Simulation summary

HSE06@PBE gives tetragonal Al6P5As in P-4m2 a calculated lowest direct band-gap energy E_dir of 2.202 eV.

LAK predicts that rhombohedral Al2NP in R3m (under biaxial strain of -1.5% in the (0001) plane) (remark: doubtful: the gap is so narrow that the bands may be crossed or inverted) has a calculated lowest direct band-gap energy E_dir of 0.029 eV.

As measured, unstrained GaN (zincblende, F-43m) has a band gap of 3.23 eV (298 K). PBE0@PBE gives zinc-blende gallium(III) nitride (+2.25% uniaxial deformation along [001]) a calculated lowest direct band-gap energy E_dir of 3.281 eV.

HSE06@PBE gives rhombohedral ordered Cd0.5Mg0.5CS3 in R-3 (under biaxial strain of +1% in the (0001) plane) a calculated lowest direct band-gap energy E_dir of 2.275 eV.

HSE06 predicts that ferroelectric CDP ((001) plane strained biaxially by -2.4%, remaining dimensions unchanged) has a calculated lowest direct band-gap energy E_dir of 7.470 eV.

Experimentally, SiO2 (P42/mnm) has an optical gap of 8.75 eV (single crystal, 290 K, optical absorption threshold). PBE gives alpha-cristobalite silicon dioxide in P41212 a calculated lowest direct band-gap energy E_dir of 5.532 eV.

HSE06@PBE predicts that cubic ordered Mg0.75Zn0.25O in Pm-3m (at 15 gigapascals) has a calculated lowest direct band-gap energy E_dir of 5.943 eV.

PBE predicts that SnSi4C5 in P3m1 (at 3 GPa) has a calculated lowest direct band-gap energy E_dir of 2.183 eV.

As measured, Si3N4 (Fd-3m) has a band gap of 4.8 eV (cubic spinel, powder, soft X-ray absorption and emission spectroscopy). PBE+D4 predicts that gamma-silicon nitride has a calculated lowest direct band-gap energy E_dir of 3.375 eV.

PBEsol gives tetragonal ZrPbSr2O6 in P4/mmm a calculated lowest direct band-gap energy E_dir of 1.272 eV.

HSE06 gives cubic ordered MgTe0.25Se0.75 in P-43m a calculated lowest direct band-gap energy E_dir of 3.032 eV.

BLYP gives rhombohedral ordered Mg0.5Hg0.5Te in R3m a calculated lowest direct band-gap energy E_dir of 0.250 eV.

r2SCAN gives a nanosheet of lead monoxide (PbO) a calculated lowest direct band-gap energy E_dir of 3.276 eV.

HSE06 predicts that tetragonal TiPbCaSrO6 in I-4 (under biaxial strain of -2.25% in the (001) plane) has a calculated lowest direct band-gap energy E_dir of 3.203 eV.

r2SCAN gives rhombohedral PbCdSTe in R3m a calculated lowest direct band-gap energy E_dir of 1.254 eV.

PBE predicts that orthorhombic SnZnCdO4 in Pmc21 has a calculated lowest direct band-gap energy E_dir of 0.536 eV.